Simulation summary

| formula | space group | system | method | remark | result | experimental value |
|---|---|---|---|---|---|---|
| Ti5CuSb3 | P63/mcm | Nb substituting for Ti (8-fold site), 1 in 20 | DFT (r2SCAN) | - | a-axis length 8.149 Å; length of lattice vector c 5.484 Å; mean distance between the dopant and its 8 nearest neighbours 2.869 Å; relative variation of the volume per atom 0.231 % | - |
| B2 PdCu | Pm-3m, no. 221 | point defect Cd<sub>Cu</sub>, 1 in 16 | DFT (r2SCAN) | - | a-axis length 2.997 Å; mean distance between the dopant and its 8 nearest neighbours 2.670 Å; relative variation of the volume per atom 1.770 % | - |
| orthorhombic Pt<sub>2</sub>NiCu<sub>5</sub> | Pbam, no. 55 | - | DFT (r2SCAN) | - | a-axis length 5.214 Å; b lattice parameter 10.43 Å; length of lattice vector c 3.637 Å | - |
| orthorhombic Rb<sub>2</sub>CoS<sub>2</sub> | Ibam, no. 72 | point defect Cs<sub>Rb</sub>, 1 in 12 | hybrid DFT (HSE06) | not the ground state | a-axis length 7.045 Å; b lattice parameter 13.25 Å; length of lattice vector c 6.311 Å; mean distance between the dopant and its 10 nearest neighbours 3.608 Å; relative variation of the volume per atom 1.000 % | - |
| trigonal ordered Zr<sub>0.25</sub>Ti<sub>0.75</sub>Sb<sub>0.5</sub>P<sub>0.5</sub> | P3m1, no. 156 | - | DFT (r2SCAN) | - | a-axis length 3.695 Å; length of lattice vector c 12.74 Å | - |
| åkermanite-type Ba<sub>2</sub>CoGe<sub>2</sub>O<sub>7</sub> | - | - | DFT (r2SCAN) | - | a-axis length 8.386 Å; length of lattice vector c 5.563 Å | a = 8.39, c = 5.56 Å (tetragonal melilite, single crystal, 300 K, single-crystal neutron diffraction) |
| orthorhombic ordered W<sub>1.5</sub>Mo<sub>1.5</sub>Al | Pmm2, no. 25 | point defect In<sub>Al</sub> (site 1 of 2), 1 in 8 | DFT (r2SCAN) | - | a-axis length 4.945 Å; b lattice parameter 5.009 Å; length of lattice vector c 4.979 Å; mean distance between the dopant and its 12 nearest neighbours 2.831 Å; relative variation of the volume per atom 1.108 % | - |
| orthorhombic Ta<sub>2</sub>NbVO<sub>10</sub> | Amm2, no. 38 | - | DFT (r2SCAN) | - | a-axis length 7.007 Å; b lattice parameter 7.034 Å; length of lattice vector c 9.242 Å | - |
| Ge7Si5C2 | R3m | - | DFT (r2SCAN) | - | a-axis length 3.738 Å; length of lattice vector c 64.75 Å | - |
| orthorhombic MgZr<sub>3</sub>N | Cmcm, no. 63 | point defect Ti<sub>Zr</sub> (15-fold site), 1 in 18 | DFT (r2SCAN) | - | a-axis length 3.312 Å; b lattice parameter 12.22 Å; length of lattice vector c 9.138 Å; mean distance between the dopant and its 2 nearest neighbours 2.230 Å; relative variation of the volume per atom -1.011 % | - |
| Ga6NP2As3 | Pm | C substituting for N, 1 in 4 | DFT (r2SCAN) | - | a-axis length 6.631 Å; b lattice parameter 3.812 Å; length of lattice vector c 9.378 Å; mean distance between the dopant and its 4 nearest neighbours 2.059 Å; relative variation of the volume per atom 0.041 % | - |
| trigonal NbGeC<sub>2</sub> | P3m1, no. 156 | point defect Ta<sub>Nb</sub> (site 2 of 4), 8.33% Ta | DFT (r2SCAN) | - | a-axis length 3.301 Å; length of lattice vector c 22.29 Å; mean distance between the dopant and its 4 nearest neighbours 2.064 Å; relative variation of the volume per atom -0.033 % | - |